DFT results

Formula	Space group	System	Functional	Result	observed
AuClTe$_{2}$	P1, No. 1	-	rVV10	length of lattice vector a 4.070 angstrom; length of lattice vector b 4.855 angstrom; c-axis lattice parameter 6.571 angstrom; volumetric mass density 6.883 g/cc; average nearest-neighbor distance ⟨d$_{NN}$⟩ 2.768 angstrom; mean nearest-neighbor distance d$_{NN}$(Cl) 2.861 angstrom	-
LaMnO$_{3}$ (lanthanum manganese oxide)	Pnma, No. 62	-	r²SCAN	length of lattice vector a 5.512 angstrom; length of lattice vector b 7.888 angstrom; c-axis lattice parameter 5.527 angstrom	a = 5.542, b = 5.732 Å (orthorhombic perovskite, on the paper's own axes)
Cl$_{6}$SnSrTl$_{2}$	R3, No. 146	Se on the Cl site (site 2 of 2), substituted fraction x = 1/18	HSE06	length of lattice vector a 7.818 angstrom; c-axis lattice parameter 19.01 angstrom; average distance from the dopant site to its 4 nearest neighbors 3.006 angstrom; relative variation of the volume per atom -1.867 %	-
La2CuSbS5	Ima2	Bi substituting for Sb, 1 in 4	r²SCAN	length of lattice vector a 13.32 angstrom; length of lattice vector b 7.617 angstrom; c-axis lattice parameter 7.716 angstrom; average distance from the dopant site to its 4 nearest neighbors 2.687 angstrom; relative variation of the volume per atom 0.358 %	-
Sn3Si13	Pm	Ga substituting for Sn (site 2 of 3), 1 in 6	r²SCAN	length of lattice vector a 6.914 angstrom; length of lattice vector b 3.916 angstrom; c-axis lattice parameter 13.11 angstrom; average distance from the dopant site to its 4 nearest neighbors 2.430 angstrom; relative variation of the volume per atom -1.694 %	-
ZnCN$_{2}$ (zinc carbodiimide)	I$\bar{4}$2d, No. 122	-	HSE06	length of lattice vector a 8.950 angstrom; c-axis lattice parameter 5.367 angstrom; volumetric mass density 3.257 g/cc; average nearest-neighbor distance ⟨d$_{NN}$⟩ 1.413 angstrom; shortest nearest-neighbor distance 1.219 angstrom	a = 8.805, c = 5.433 Å (293 K, diffraction)
As$_{2}$F$_{12}$Zn	P$\bar{1}$, No. 2	O on the F site (site 6 of 6), substituted fraction x = 1/36	rVV10	length of lattice vector a 4.893 angstrom; length of lattice vector b 5.280 angstrom; c-axis lattice parameter 8.537 angstrom; mean shortest interatomic distance from the doping site 1.788 angstrom; relative variation of the volume per atom 0.105 %	-
La3SnO3	C2/m	-	r²SCAN	length of lattice vector a 14.48 angstrom; length of lattice vector b 3.976 angstrom; c-axis lattice parameter 12.70 angstrom	-
CsH$_{3}$Na$_{2}$	Immm, No. 71	Ca on the Na site, substituted fraction x = 1/18	r²SCAN	length of lattice vector a 4.214 angstrom; length of lattice vector b 4.736 angstrom; c-axis lattice parameter 11.96 angstrom; average distance from the dopant site to its 5 nearest neighbors 2.280 angstrom; relative variation of the volume per atom 1.565 %	-
Ba$_{3}$HfO$_{9}$Ti$_{2}$	P$\bar{3}$m1, No. 164	Ga on the Ti site, substituted fraction x = 1/6	r²SCAN	length of lattice vector a 5.735 angstrom; c-axis lattice parameter 7.032 angstrom; average distance from the dopant site to its 6 nearest neighbors 2.035 angstrom; relative variation of the volume per atom 0.289 %	-
Heusler Co$_{2}$GaMn	Fm$\bar{3}$m, No. 225	Hf on the Mn site, x_Hf = 12.5%	r²SCAN	length of lattice vector a 5.720 angstrom; average distance from the dopant site to its 8 nearest neighbors 2.532 angstrom; relative variation of the volume per atom 2.338 %	-
IrNb	-	slab model of the (001) surface, ~10 Å thick	GGA-PBEsol	length of lattice vector a 2.820 angstrom; length of lattice vector b 4.575 angstrom; average nearest-neighbor distance ⟨d$_{NN}$⟩ 2.680 angstrom; thickness between the outermost atoms 7.634 angstrom	-
Li$_{3}$O$_{8}$Ti$_{4}$	C2/m, No. 12	-	r²SCAN	length of lattice vector a 8.098 angstrom; length of lattice vector b 8.317 angstrom; c-axis lattice parameter 5.764 angstrom; conventional-cell β 134.2 °	-
Cu$_{4}$La$_{2}$MgSi$_{3}$	P$\bar{4}$m2, No. 115	Hg on the Mg site, substituted fraction x = 1/4	r²SCAN	length of lattice vector a 4.200 angstrom; c-axis lattice parameter 10.12 angstrom; average distance from the dopant site to its 4 nearest neighbors 2.551 angstrom; relative variation of the volume per atom 0.369 %	-
GeSc$_{4}$Te$_{3}$	Cmmm, No. 65	As on the Ge site, substituted fraction x = 1/4	r²SCAN	length of lattice vector a 8.269 angstrom; length of lattice vector b 11.62 angstrom; c-axis lattice parameter 4.071 angstrom; average distance from the dopant site to its 6 nearest neighbors 2.718 angstrom; relative variation of the volume per atom -0.151 %	-
AlGeP	P3m1, No. 156	Sn on the Ge site (next to 1 Al and 3 Ge), substituted fraction x = 1/8	r²SCAN	length of lattice vector a 3.946 angstrom; c-axis lattice parameter 9.691 angstrom; average distance from the dopant site to its 4 nearest neighbors 2.564 angstrom; relative variation of the volume per atom 2.115 %	-
Ti2VSi2Ge	Cmmm	-	r²SCAN	length of lattice vector a 3.551 angstrom; length of lattice vector b 4.313 angstrom; c-axis lattice parameter 11.20 angstrom; volumetric mass density 5.333 g/cc; average nearest-neighbor distance ⟨d$_{NN}$⟩ 2.548 angstrom; shortest nearest-neighbor distance 2.494 angstrom	-
In4Al2P3Sb2As	R3	-	r²SCAN	length of lattice vector a 7.311 angstrom; c-axis lattice parameter 21.05 angstrom; volumetric mass density 4.727 g/cc; average nearest-neighbor distance ⟨d$_{NN}$⟩ 2.555 angstrom; average distance between In and its 4 nearest neighbours 2.664 angstrom	-
AgGe$_{4}$Ir$_{3}$La$_{2}$	C222, No. 21	-	r²SCAN	length of lattice vector a 6.172 angstrom; length of lattice vector b 6.190 angstrom; c-axis lattice parameter 10.10 angstrom	-
Se$_{8}$Sn$_{2}$TiV	P1, No. 1	I on the Se site (site 6 of 8), substituted fraction x = 1/16	rVV10	length of lattice vector a 3.763 angstrom; length of lattice vector b 6.788 angstrom; c-axis lattice parameter 12.56 angstrom; average distance from the dopant site to its 3 nearest neighbors 2.974 angstrom; relative variation of the volume per atom 3.276 %	-
Cu2ZnSiS2Te2	Fmm2	-	HSE06	length of lattice vector a 7.850 angstrom; length of lattice vector b 8.104 angstrom; c-axis lattice parameter 11.24 angstrom; volumetric mass density 5.014 g/cc; average nearest-neighbor distance ⟨d$_{NN}$⟩ 2.332 angstrom; average distance between Cu and its 4 nearest neighbours 2.458 angstrom	-
AgCsF$_{3}$	C2/m, No. 12	-	GGA-PBEsol	length of lattice vector a 8.928 angstrom; length of lattice vector b 8.917 angstrom; c-axis lattice parameter 4.339 angstrom	-
γ2-Mn5Al8	R3m	Mo substituting for Al (next to 8 Al and 3 Mn), 1 in 16	r²SCAN	length of lattice vector a 12.73 angstrom; c-axis lattice parameter 8.026 angstrom; average distance from the dopant site to its 11 nearest neighbors 2.752 angstrom; relative variation of the volume per atom 1.396 %	-
YPdZn	P-62m	-	r²SCAN	length of lattice vector a 7.214 angstrom; c-axis lattice parameter 3.894 angstrom; volumetric mass density 7.399 g/cc; average nearest-neighbor distance ⟨d$_{NN}$⟩ 2.764 angstrom; shortest nearest-neighbor distance 2.637 angstrom	-
HgPbSn$_{2}$Te$_{4}$	Pmmm, No. 47	Au on the Sn site, substituted fraction x = 1/8	r²SCAN	length of lattice vector a 4.457 angstrom; length of lattice vector b 6.293 angstrom; c-axis lattice parameter 8.936 angstrom; relative variation of the volume per atom -1.628 %	-
Bi$_{2}$Cs$_{2}$MgSr	P$\bar{4}$m2, No. 115	Al on the Mg site, substituted fraction x = 1/4	r²SCAN	length of lattice vector a 5.408 angstrom; c-axis lattice parameter 9.147 angstrom; average distance from the dopant site to its 4 nearest neighbors 3.221 angstrom; relative variation of the volume per atom 0.269 %	-
CsGdZnTe3	Cmcm	P substituting for Te (4-fold site), 1 in 18	GGA-PBEsol	length of lattice vector a 4.323 angstrom; length of lattice vector b 16.78 angstrom; c-axis lattice parameter 11.44 angstrom; average distance from the dopant site to its 4 nearest neighbors 2.584 angstrom; relative variation of the volume per atom -2.360 %	-
A15 chromium metal	-	substitutional Cu dopant (12-fold site), substituted fraction x = 1/32	r²SCAN	length of lattice vector a 4.507 angstrom; average distance from the dopant site to its 12 nearest neighbors 2.531 angstrom; relative variation of the volume per atom -0.116 %	-
AsLa$_{6}$P$_{2}$Te$_{3}$	P$\bar{1}$, No. 2	Se on the P site, substituted fraction x = 1/8	r²SCAN	length of lattice vector a 4.402 angstrom; length of lattice vector b 9.022 angstrom; c-axis lattice parameter 10.04 angstrom; average distance from the dopant site to its 6 nearest neighbors 3.083 angstrom; relative variation of the volume per atom 0.154 %	-
B$_{2}$Cd	P6/mmm, No. 191	-	r²SCAN	length of lattice vector a 3.139 angstrom; c-axis lattice parameter 3.921 angstrom; volumetric mass density 6.652 g/cc; average nearest-neighbor distance ⟨d$_{NN}$⟩ 2.098 angstrom; average distance between Cd and its 12 nearest neighbours 2.670 angstrom	-
triclinic niobium trisulphide	-	Ag on the Nb site (site 2 of 2), substituted fraction x = 1/8	r²SCAN+rVV10	length of lattice vector a 5.013 angstrom; length of lattice vector b 6.898 angstrom; c-axis lattice parameter 9.226 angstrom; average distance from the dopant site to its 8 nearest neighbors 2.783 angstrom; relative variation of the volume per atom 2.914 %	-
Ca$_{4}$LaSe$_{5}$	I4/mmm, No. 139	-	r²SCAN	length of lattice vector a 4.225 angstrom; c-axis lattice parameter 29.91 angstrom; volumetric mass density 4.318 g/cc; average nearest-neighbor distance ⟨d$_{NN}$⟩ 2.960 angstrom; shortest nearest-neighbor distance 2.950 angstrom	-